Calculated properties

According to GGA-PBEsol, Ti₂SeS (space group Imm2, orthorhombic) ((100) in-plane biaxial strain of -1.5%) has a mean magnitude of the group velocity on the Fermi surface of 2.344 10⁵ m/s. According to WC, Fe2P-type Pd₂Ge has an electronic density of states near the Fermi level (within about 0.2 eV) of 0.236 states/eV per atom. At the GGA-PBE level, Ru₃WTi₂ (space group Cmmm, orthorhombic) (-1% [100] uniaxial strain) shows an electronic density of states near the Fermi level (within about 0.2 eV) of 1.014 states/eV per atom, a strain energy of 1.161 meV per atom and a uniaxial normal stress (compression negative) of -2.137 GPa. At the GGA-PBE level, ZnSe (space group F4̄3m, cubic) (cell parameters taken from ZnS) (remark: without LO-TO splitting) shows a highest phonon wavenumber at q = 0 (without LO–TO splitting) of 254 1/cm. Experimentally, unstrained ZnSe (zinc blende, F-43m) has a highest zone-centre phonon of 205 cm⁻¹ (powder, 300 K, Raman scattering). At the r²SCAN level, Ta₂HfC₃ (space group P3̄m1, trigonal) ((0001) in-plane biaxial strain of -3.6%) shows an electronic density of states near the Fermi level (within about 0.2 eV) of 0.268 states/eV per atom. According to r²SCAN, rock-salt InSb (space group Fm3̄m, cubic) (+1% [111] uniaxial strain) has a V/N of 28.2 Å³/atom. In experiments on unstrained InSb (F-43m), the volume is 33.98 Å³/atom (diffraction). According to GGA-PBEsol, LuScSi2O7 (space group C2) (at 8 GPa) has a V/N of 11.4 Å³/atom. According to PET-OMat-S+D3(BJ) (machine-learned potential), GeSSe (space group P3m1, trigonal) has a K0 of 37 GPa.